Calculated properties

monoclinic Ge1 O6 Si2 [No. 5] / DFT (PBE) / a-axis lattice constant 8.802 Å / cell length b 5.000 Å / lattice parameter c 5.586 Å / crystallographic density Dx 3.037 g/cc / mean NN distance 1.656 Å / conventional unit-cell parameter β 90.67 °
rhombohedral Al1 Ta2 Zr3 [No. 155] / LAK / density of states within about 0.2 eV of the Fermi energy 0.952 states/eV per atom
trigonal Hf2 S1 Se3 [No. 156], under biaxial strain of -1.5% in the (0001) plane, other dimensions fixed / PBE+D3(BJ) / mean NN distance 2.614 Å / shortest Hf nearest-neighbour distance 2.533 Å / distance from Hf to its farthest first-shell neighbor 2.666 Å
Cu1 Ni1 O4, ultrathin sheet, in-plane εxx = εyy = +1% / r2SCAN meta-GGA / density of states within about 0.2 eV of the Fermi energy 0.225 states/eV per atom / near-EF spin polarization 93.61 % / max. atomic spin moment ms 0.401 μB / strain-induced change in total energy 2.200 meV per atom / mean in-plane 2D stress (positive = tensile) 1.591 N/m
PbSn3O4 [Cm], at 0.5 GPa / DFT-LDA / electron band mass 0.26 m_0
WSeTe, sheet, -1.2% biaxial strain in its plane / DFT (PBE) / VBM depth below vacuum 4.71 eV
trigonal Mg1 O2 Zn1 [No. 156], +0.5% equibiaxial strain in (0001) / HSE06@PBE / calculated smallest valence-to-conduction band gap at the same k-point 3.581 eV [measured: Mg1 O2 Zn1 (alloy, P63mc): band gap = 4.5 eV (film)]
wurtzite SiC, +1.5% equibiaxial strain in (0001) / r2SCAN meta-GGA / lowest Γ-point phonon frequency excluding acoustic modes (imaginary reported as negative) 269.9 cm-1
CdZnCl4, sheet, +3.6% biaxial strain in its plane / DFT (PBEsol) / calculated bandgap 3.68 eV
tetragonal Ba1 Ca1 O6 Ti2 [No. 123] / HSE06 hybrid DFT / calculated smallest valence-to-conduction band gap at the same k-point 3.401 eV
WMoN2 [P3m1], -1% biaxial strain in the (0001) plane / DFT (PBE) / volume per atom 10.1 Å³/atom
orthorhombic Ge1 Si1 [No. 25] / GFN1-xTB (tight binding) / lowest Γ-point phonon frequency excluding acoustic modes (imaginary reported as negative) 67.53 cm-1
tetragonal Ge1 O8 Si1 Zn4 [No. 82], uniaxial strain ∥ [001]: +1.5% / DFT (PBE) / reciprocal of the direction-averaged inverse hole effective mass 2.923 m_0
monoclinic Mg3 Mn1 O4 [No. 12], uniaxial strain ∥ [001]: +1.5% / LDA+U / max. atomic spin moment ms 4.553 μB
Br2 Ni1, ultrathin sheet / HSE06 hybrid DFT / net magnetic moment μ 0.67 μ_B/atom
monoclinic Ge1 Ni4 Si3 [No. 6], uniaxial strain ∥ [001]: +0.75% / MACE-MPA-0 (machine-learned potential) / strain-induced change in total energy 0.266 meV per atom / uniaxial normal stress (compression negative) 0.925 GPa